Calculated properties

| Formula | Space group | Case | Functional | Remark | Result | experiment |
|---|---|---|---|---|---|---|
| HgCdAsCl | No. 156 | - | LDA | - | volume per atom 28.1 Å3/atom | - |
| FeNiB2 | Amm2 | - | PBEsol | - | net magnetic moment μ 0.24 μ_B/atom | - |
| SnVS4 | - | atomically thin sheet | PBEsol | - | density of electronic states g(E) within roughly 0.2 eV on either side of the Fermi level 0.427 states/eV per atom; spin polarization near the Fermi level 62.89 %; maximum local spin moment 0.683 Bohr magnetons | - |
| PbCs2GeI6 | No. 123 | under 3 GPa | AM05 | - | electron band mass 0.09 mₑ | - |
| YScTa2Ga4As4 | C222 | -1% uniaxial strain along [100] | r2SCAN | - | density of electronic states g(E) within roughly 0.4 eV on either side of the Fermi level 0.386 states/eV per atom | - |
| Pt2Si | I4/mmm | - | MACE-MPA-0 (machine-learned potential) | doubtful | ΔH_f -0.73 eV/atom | formation enthalpy = -190 kJ/mol, or -0.64 eV/atom (298.15 K, calorimetry) |
| CuAu-I-type GaSb0.5As0.5 | - | - | r²SCAN+D3(BJ)-ATM | doubtful: the gap is so narrow that the bands may be crossed or inverted | computed smallest direct gap 0.035 eV | GaSb0.5As0.5 (alloy, F-43m): band gap = 0.81 eV |
| InSbTe3 | No. 8 | under 0.5 GPa | PBEsol | - | a-axis length 13.46 angstrom; cell parameter along the b axis 4.270 angstrom; c-axis lattice parameter 6.536 angstrom; ρ 5.828 g/cm³; nearest-neighbor distance averaged over all atoms 2.801 angstrom | - |
| Al4N3P | No. 6 | - | PBE | - | a-axis length 5.327 angstrom; cell parameter along the b axis 3.299 angstrom; c-axis lattice parameter 5.789 angstrom; ρ 2.952 g/cm³; nearest-neighbor distance averaged over all atoms 1.959 angstrom; β (conventional cell) 90.55 deg | - |
| ZrSi3C2Ge2 | No. 25 | - | r2SCAN | doubtful: it includes the strain energy of another functional's geometry | ΔH_f 0.14 eV/atom | - |
| NbP | No. 187 | - | PET-OMAD-S (machine-learned potential) | - | volume per atom 15.5 Å3/atom | - |
| CdCl2 | - | sheet, +2% uniaxial strain in its plane, at right angles to a shortest lattice vector | HSE06 | - | IP 8.82 eV | - |
| AlMn2Ta | No. 225 | - | PBE | - | volume per atom 13.5 Å3/atom | - |
| Ba2ZrTiO6 | Fm-3m | +2% biaxial strain in the (001) plane | r2SCAN | - | wavenumber of the lowest-lying optical phonon at the Brillouin zone centre (negative if imaginary) -132.6 cm^-1 | - |
| wurtzite GaN | - | - | SevenNet-l3i5 (machine-learned potential) | - | bulk modulus B 175 GPa | bulk modulus = 195 GPa (wurtzite) |
| Ti2SrBaO6 | No. 38 | uniaxial [010] strain of +1.5% | PET-OMAD-S (machine-learned potential) | - | strain energy E_s 1.845 meV/atom; longitudinal stress in uniaxial tension (+) or compression (−) 3.230 GPa | - |